First-principles data

## CdSO4 in Cmcm
DFT (PBEsol) results
volume: 12.2 Å^3/atom
expt.: CdSO4 (Pmn21): volume = 12.12 Å³/atom (diffraction)

## α-Sn in Fd-3m
DFT-LDA results
volume: 33.0 Å^3/atom
expt.: volume = 34.19 Å³/atom (diffraction)

## Zr4AgZn in P4/mmm, on the lattice of Ti4AgZn
r2SCAN meta-GGA results
calculated band gap Eg: 0.00 eV

## RbAgAu2Se2 in C2/m, on the lattice of CsAgAu2Se2
optB88-vdW results
remark: doubtful: it relaxed to a cell whose proportions differ from the given one's by over 8%
calculated minimum direct band gap: 1.965 eV

## Cs3AuBr2 in I4/mmm, on the lattice of Cs3AuI2
DFT (PBEsol) results
lowest optical phonon frequency at Γ (imaginary shown as negative): 20.36 1/cm
average electronic part of the relative permittivity: 2.783
mean long-wavelength refractive index: 1.668
birefringence Δn (ne − no): -0.016

## AcBr2I in Cmcm
DFT (PBEsol) results
transverse elastic wave velocity in the polycrystal: 1.586 km/s
ΘD (elastic): 164.3 K

## Cu2CdTiS2Te2 in Fmm2, at a pressure of 2 GPa
HSE06 hybrid DFT results
calculated minimum direct band gap: 1.125 eV

## HfPt5 in Cmmm
SevenNet-0 (machine-learned potential) results
volume: 16.3 Å^3/atom

## ZrTi2S2Se4 in P3m1
rVV10 results
remark: without LO-TO splitting
ω_max(Γ): 327 1/cm

## K3Ag3Sb2 in R-3m
r2SCAN meta-GGA results
conduction-band effective mass: 0.29 mₑ

## NaO2Cl in C2/c, under uniaxial strain of -0.5% in the [001] direction
MACE-MPA-0 (machine-learned potential) results
volume: 15.9 Å^3/atom

## ScInAuAl in Pmmm, keeping the ScInGaAl lattice
DFT (PBEsol) results
N(E) within ~0.2 eV of EF: 0.435 states/eV per atom

## PdSnF6 in R-3, +1.5% biaxial (0001) strain at constant perpendicular cell length
PET-MAD-S 1.6 (machine-learned potential) results
lowest optical phonon frequency at Γ (imaginary shown as negative): -66.95 1/cm

## wurtz-kesterite Ag2ZnSiS4
DFT-LDA results
calculated minimum direct band gap: 1.710 eV
expt.: optical gap = 3.28 eV

## Ca2In in I4/mmm
DFT (PBEsol) results
remark: doubtful
300 K lattice-scattering resistivity in the basal plane: 27.68 μΩ·cm
dimensionless electron–phonon coupling λel-ph: 0.395

## V2MoPd in P4/nmm, keeping the V2MoAu lattice
HSE06 hybrid DFT results
N(E) within ~0.2 eV of EF: 0.476 states/eV per atom

## Hf2TaN3 in Immm
PET-MAD-S 1.6 (machine-learned potential) results
lowest optical phonon frequency at Γ (imaginary shown as negative): -90.88 1/cm

## Hf2Co3Al in Cmmm
DFT (PBEsol) results
remark: without LO-TO splitting
ω_max(Γ): 310 1/cm

## LiSeAsS in Pm
vdW-DF2 results
enthalpy of formation: -0.71 eV per atom

## La2YSn in P4/mmm
HSE12+SOC results
N(E) within ~0.2 eV of EF: 0.846 states/eV per atom
mean magnitude of the group velocity on the Fermi surface: 3.907 10⁵ m/s

## WRu2Ir in P4/mmm
r2SCAN meta-GGA results
basal-plane resistivity scaling figure of merit (ρ0λ): 7.477 10⁻¹⁶ Ω m²
ρ × λ parallel to the c axis: 8.030 10⁻¹⁶ Ω m²

## In3GaAs3Sb in Pm, -0.75% uniaxial strain along [001]
SOGGA11 results
remark: without LO-TO splitting
ω_max(Γ): 242 1/cm

## InB4As5 in Imm2
PET-MAD-S 1.6 (machine-learned potential) results
enthalpy of formation: 0.02 eV per atom

## Ba2Cd2Au4LiZn in C222
r2SCAN meta-GGA results
lowest optical phonon frequency at Γ (imaginary shown as negative): 32.69 1/cm

## Cs2KAc3Te6 in C2/m
r²SCAN+D3(BJ)-ATM results
remark: doubtful: it includes the strain energy of another functional's geometry
enthalpy of formation: -1.78 eV per atom

## Cs2InP in Amm2
r2SCAN meta-GGA results
volume: 42.1 Å^3/atom

## PbSn4SeTe4 in I4mm, under biaxial strain of +2% in the (100) plane
r²SCANh results
calculated minimum direct band gap: 0.693 eV

## Cd2SiS4 in I-42m
r2SCAN meta-GGA results
static dielectric constant ε0: 8.6

## HfZrC2 in P4/mmm
DFT-LDA results
enthalpy of formation: -0.99 eV per atom

## Al4P2AsSb in I-4
DFT (PBEsol) results
calculated band gap Eg: 1.08 eV

## NbFe2In in Fm-3m, under biaxial strain of +2% in the (110) plane
HSE06 hybrid DFT results
volume: 14.4 Å^3/atom

## ScBrI2 in Cm
RS-DDH results
calculated minimum direct band gap: 4.766 eV